formula; symmetry; system; functional; remark; result; expt.
CoHf2Sn3; #65; -; r²SCAN; without LO-TO splitting; ω_max(Γ) 215 cm^-1; -
GaIn3P3Sb; #25; -; PET-OMAD-S (machine-learned potential); -; "Hill shear modulus 26.97 GPa; aggregate Young's modulus Y (VRH) 70.22 GPa; isotropic Poisson ratio (VRH) 0.302; empirical-model Hv 4.072 GPa; longitudinal sound velocity vl (polycrystalline) 4.340 km/s; vt (polycrystal) 2.311 km/s"; -
ordered Cd0.25Hg0.75Te; #121; -; DFT-LDA; -; volume 33.5 Å^3/atom; -
HfSe2; #29; -; PBEsol0; without LO-TO splitting; ω_max(Γ) 243 cm^-1; -
TiRu2IrAl2; Cmmm; -; optPBE-vdW; -; Debye temperature from elastic wave velocities 461.2 K; -
BrCl2K; #166; -; mTASK; -; calculated band gap Eg 3.74 eV; -
Ta4NbN5; P-6m2; -; HSE; -; volume 10.7 Å^3/atom; -
Li2MgZnH6; R3; at 12 GPa; GGA-PBEsol; without LO-TO splitting; ω_max(Γ) 1601 cm^-1; -
PtAlSn; F-43m; -; r²SCAN; -; E_f -0.70 eV per atom; -
MgO4SiZn; #74; -; r²SCAN; without LO-TO splitting; ω_max(Γ) 789 cm^-1; -
CoSnTa; #216; cell parameters taken from VCoSn; DD-RSH-CAM; -; calculated band gap Eg 1.33 eV; -
In4Ga2N3As3; P3m1; -; vdW-DF3-opt2; -; volume 20.1 Å^3/atom; -
MgPbSeTe; #160; -; PET-OMAD-S (machine-learned potential); -; E_f -0.71 eV per atom; -
AlFe; #74; -; TPSS; -; "N(E) within ~0.2 eV of EF 0.754 states/eV per atom; Fermi-surface average of vF 3.005 10⁵ m/s; spin polarization near EF -50.94 %; maximum spin magnetic moment on a single atom 2.026 Bohr magnetons"; AlFe (Pm-3m): ordered moment = 0 μB (for Fe)
HgSTe3Zn3; #156; -; GGA-PBEsol; -; compression modulus 50 GPa; -
CdLa2O6V; #148; -; MS-PBEl; -; maximum spin magnetic moment on a single atom 0.932 Bohr magnetons; -